DFT results

With MACE-MPA-0 (machine-learned potential), we obtain for ZrZn2In (space group P4/mmm) an elastic tensor component C44 of 70.80 GPa, a VRH Poisson's ratio of 0.241, a polycrystalline longitudinal sound velocity of 4.834 km s⁻¹, a polycrystalline shear wave velocity of 2.825 km s⁻¹ and a Θ_D (elastic) of 353.0 K.

Calculations on AlIr2Ti (space group P4/mmm, tetragonal) (on the lattice of TiCo2Al) with DFT-PBE yield an elastic tensor component C44 of 202.0 GPa.

Calculations on BrCNaSr2 (space group P4mm, tetragonal) with PET-MAD-S 1.6 (machine-learned potential) yield an elastic tensor component C44 of 6.19 GPa.

With PET-MAD-S 1.6 (machine-learned potential), we obtain for NaYF4 (space group R-3m) an elastic tensor component C44 of 30.59 GPa, a VRH Poisson's ratio of 0.238, a polycrystalline longitudinal sound velocity of 5.313 km s⁻¹, a polycrystalline shear wave velocity of 3.116 km s⁻¹ and a Θ_D (elastic) of 428.6 K.

Measurements on FeO (Fm-3m) find a C44 of 46 GPa (wüstite, single crystal) and an ordered moment of 4.03 μB (for Fe, for the composition Fe₀.₉₉O, at 8 K, by neutron diffraction, on a powder). Calculations on wüstite (iron monoxide) with DFT-PBE yield an elastic tensor component C44 of 35.37 GPa and a largest atomic spin magnetic moment of 3.618 μ_B.

With PET-OMat-S (machine-learned potential), we obtain for N5NbTi4 (space group I4/m, tetragonal) an elastic tensor component C44 of 126.9 GPa, a VRH Poisson's ratio of 0.269, a polycrystalline longitudinal sound velocity of 8.976 km s⁻¹, a polycrystalline shear wave velocity of 5.047 km s⁻¹ and a Θ_D (elastic) of 778.1 K.

With MACE-MPA-0 (machine-learned potential), we obtain for La3TiAl2O9 (space group P4/mmm) an elastic tensor component C44 of 117.1 GPa, a VRH Poisson's ratio of 0.267, a polycrystalline longitudinal sound velocity of 7.367 km s⁻¹, a polycrystalline shear wave velocity of 4.154 km s⁻¹ and a Θ_D (elastic) of 609.2 K.

With MACE-MPA-0 (machine-learned potential), we obtain for Ga2In2NSb3 (space group R3m, rhombohedral) an elastic tensor component C44 of 15.25 GPa.

Calculations on ordered Hg0.5Zn0.5S0.5Se0.5 (space group P3m1, trigonal) with Stillinger-Weber (force field) yield an elastic tensor component C44 of 23.83 GPa, a VRH Poisson's ratio of 0.325, a polycrystalline longitudinal sound velocity of 4.011 km s⁻¹, a polycrystalline shear wave velocity of 2.043 km s⁻¹ and a Θ_D (elastic) of 236.3 K.

Experimentally, InAs (F-43m) has a Poisson's ratio of 0.28 (polycrystal), a Knoop hardness of 4.22 GPa, a longitudinal speed of sound of 4.28 km/s and a transverse speed of sound of 2.35 km/s. Experimentally, InAs (sphalerite, F-43m) has a Debye temperature of 249 K. Calculations on wurtzite indium monoarsenide (space group P6_3mc, hexagonal) with DFT (LDA) (remark: doubtful) yield an elastic tensor component C44 of 21.99 GPa, a VRH Poisson's ratio of 0.311, a theoretical Vickers hardness (H_v, empirical model) of 3.886 GPa, a polycrystalline longitudinal sound velocity of 4.055 km s⁻¹, a polycrystalline shear wave velocity of 2.124 km s⁻¹ and a Θ_D (elastic) of 234.0 K.

Calculations on ordered YSc0.5Al0.5N2 (space group R3m, rhombohedral) with MACE-MPA-0 (machine-learned potential) yield an elastic tensor component C44 of 110.1 GPa.

With SevenNet-l3i5 (machine-learned potential), we obtain for Pb3S2Se (space group I4/mmm, tetragonal) an elastic tensor component C44 of 7.58 GPa, a VRH Poisson's ratio of 0.334, a polycrystalline longitudinal sound velocity of 3.147 km s⁻¹, a polycrystalline shear wave velocity of 1.572 km s⁻¹ and a Θ_D (elastic) of 172.7 K.

Calculations on ordered Ga0.5Al0.5As0.5Sb0.5 (space group P3m1, trigonal) with optB88-vdW (remark: doubtful) yield an elastic tensor component C44 of 25.92 GPa, a VRH Poisson's ratio of 0.258, a theoretical Vickers hardness (H_v, empirical model) of 4.445 GPa, a polycrystalline longitudinal sound velocity of 4.494 km s⁻¹, a polycrystalline shear wave velocity of 2.567 km s⁻¹ and a Θ_D (elastic) of 282.2 K.

With PET-MAD-S 1.6 (machine-learned potential), we obtain for AlBiInP (space group R3m, rhombohedral) an elastic tensor component C44 of 22.83 GPa, a VRH Poisson's ratio of 0.309, a polycrystalline longitudinal sound velocity of 3.828 km s⁻¹, a polycrystalline shear wave velocity of 2.014 km s⁻¹ and a Θ_D (elastic) of 219.6 K.

Calculations on ordered Sn0.5Ge0.5C2 (space group P3m1, trigonal) with PET-MAD-S 1.6 (machine-learned potential) (remark: doubtful: the cell is unstable against strain in DFT) yield an elastic tensor component C44 of 94.96 GPa, a VRH Poisson's ratio of 0.288, a polycrystalline longitudinal sound velocity of 7.039 km s⁻¹, a polycrystalline shear wave velocity of 3.844 km s⁻¹ and a Θ_D (elastic) of 566.8 K.

With MACE-MPA-0 (machine-learned potential), we obtain for AlCu2Ni (space group R3m, rhombohedral) an elastic tensor component C44 of 54.84 GPa, a VRH Poisson's ratio of 0.328, a polycrystalline longitudinal sound velocity of 5.323 km s⁻¹, a polycrystalline shear wave velocity of 2.695 km s⁻¹ and a Θ_D (elastic) of 389.4 K.

Calculations on Pb6S5Se (space group P-3m1) with MACE-MPA-0 (machine-learned potential) yield an elastic tensor component C44 of 35.50 GPa, a VRH Poisson's ratio of 0.286, a polycrystalline longitudinal sound velocity of 3.312 km s⁻¹, a polycrystalline shear wave velocity of 1.813 km s⁻¹ and a Θ_D (elastic) of 198.8 K.

With DFT-PBE, we obtain for ordered Cd0.5Hg0.5S0.5Se0.5 (space group P3m1, trigonal) (remark: doubtful) an elastic tensor component C44 of 12.35 GPa, a VRH Poisson's ratio of 0.364, a polycrystalline longitudinal sound velocity of 3.266 km s⁻¹, a polycrystalline shear wave velocity of 1.511 km s⁻¹ and a Θ_D (elastic) of 166.1 K.

With MACE-MPA-0 (machine-learned potential), we obtain for MgIn2HfO6 (space group P-3m1) an elastic tensor component C44 of 46.21 GPa, a VRH Poisson's ratio of 0.369, a polycrystalline longitudinal sound velocity of 5.533 km s⁻¹, a polycrystalline shear wave velocity of 2.520 km s⁻¹ and a Θ_D (elastic) of 359.7 K.

With GFN1-xTB (tight binding), we obtain for B4NPAs2 (space group R3m) an elastic tensor component C44 of 116.9 GPa.

With PET-OMAD-S+D3(BJ) (machine-learned potential), we obtain for BiS3Sb (space group R3m, rhombohedral) an elastic tensor component C44 of 32.94 GPa and a VRH Poisson's ratio of 0.281.

Calculations on YNbCS (space group R3m) with PET-OMat-S (machine-learned potential) yield an elastic tensor component C44 of 92.16 GPa, a VRH Poisson's ratio of 0.257, a polycrystalline longitudinal sound velocity of 6.480 km s⁻¹, a polycrystalline shear wave velocity of 3.704 km s⁻¹ and a Θ_D (elastic) of 486.8 K.

When Hf (P63/mmc) is measured, the Poisson's ratio is 0.29 (298 K). When Hf (hcp, P63/mmc) is measured, the longitudinal speed of sound is 3671 m/s (293 K) and the transverse speed of sound is 2000 m/s. When Hf (phase not stated) is measured, the Debye temperature is 252 K (low-temperature limit, approximate). Calculations on fcc hafnium metal with rev-vdW-DF2 yield an elastic tensor component C44 of 68.87 GPa, a VRH Poisson's ratio of 0.299, a polycrystalline longitudinal sound velocity of 3.555 km s⁻¹, a polycrystalline shear wave velocity of 1.903 km s⁻¹ and a Θ_D (elastic) of 225.2 K.

With DFT-PBEsol, we obtain for Sc2C (space group P-3m1) an elastic tensor component C44 of -4.01 GPa, a free-carrier plasma energy averaged over all directions of 2.756 eV, a Drude ħω_p (ab-plane component) of 3.131 eV, a free-carrier plasma energy in the c direction of 1.781 eV, a (ρλ)_avg over directions of 15.08 10⁻¹⁶ Ω m² and an in-plane ρ_0 × λ (⊥ c) of 11.68 10⁻¹⁶ Ω m².